Computed values

According to PET-OMAD-S (machine-learned potential), InYN<sub>2</sub> (C2/m) has a shear modulus (Hill average) of 93.62 GPa, a Young's modulus (Hill average) of 236.2 GPa, a Poisson's ratio (Hill average) of 0.262, a longitudinal speed of sound in a polycrystal of 6.377 km/s, a transverse speed of sound in a polycrystal of 3.624 km/s and an elastic Debye temperature of 503.8 K.

At the PET-MAD-S 1.6 (machine-learned potential) level, PtCu3Al6 (Pm) (+1% uniaxial strain along [001]) shows a volume of 15.1 Å³/atom.

At the HSE06@PBE level, Zn<sub>3</sub>SiGe<sub>2</sub>N<sub>6</sub> (C2/m) shows a calculated band gap of 2.27 eV.

According to PBEsol, WV (Pm-3m) has a density of 13.70 g/cm³ and a mean distance to the nearest neighbour of 2.644 Å.

At the PET-OMat-S (machine-learned potential) level, Hg2AsBr (R3m) shows a volume of 33.8 Å³/atom.

According to RPBE, Sn<sub>2</sub>Cu (I4/mmm) has a formation energy of 0.15 eV/atom.

According to PBEsol, Hf<sub>4</sub>C<sub>3</sub>N (Cmmm) has a lattice constant a of 6.477 Å, a lattice constant b of 9.156 Å, a lattice constant c of 3.238 Å, a density of 13.21 g/cm³, a mean distance to the nearest neighbour of 2.286 Å and a shortest distance from Hf to its first shell of neighbours of 2.282 Å.

At the PW91 level, AlTi<sub>2</sub>Hf<sub>2</sub>N<sub>3</sub> (P-3m1) (under biaxial strain of +1.5% in the (0001) plane, other dimensions fixed) shows a calculated band gap of 0.00 eV.

According to LDA, ZnCdO<sub>2</sub> (P3m1) has a volume of 13.4 Å³/atom.

According to AM05, YAl2 (Fd-3m) has a density of states within about 0.2 eV of the Fermi level of 0.639 states/eV per atom.

According to r2SCAN, Sr<sub>3</sub>Ba<sub>3</sub>Rb<sub>2</sub> (R3m) (remark: doubtful: it includes the strain energy of another functional's geometry) has a formation energy of 0.14 eV/atom.

According to PBE, calcium hydride chloride (P4/nmm) has a volume of 18.1 Å³/atom. In experiments on it, the volume is 16.96 Å³/atom (diffraction).

According to r2SCAN, FePt (R-3m) (remark: not the ground state; doubtful: it includes the strain energy of another functional's geometry) has a formation energy of -0.01 eV/atom. As measured, FePt (P4/mmm) has a formation enthalpy of -45.9 kJ/mol (give or take 0.02).

At the PBE level, Fe<sub>4</sub>Sc<sub>3</sub>Si<sub>4</sub> (Immm) shows a largest spin moment on one atom of 1.620 μB.

According to PBE, wurtzite indium phosphide has an elastic Debye temperature of 291.0 K. In the lab, InP (F-43m) shows a Debye temperature of 321 K.

According to LDA, HfSiO4 (I-4m2) (+1.5% biaxial strain in the (001) plane, other dimensions held) has a mean distance to the nearest neighbour of 1.834 Å, a shortest distance from Si to its first shell of neighbours of 1.742 Å and a longest distance from Si to its first shell of neighbours of 1.892 Å.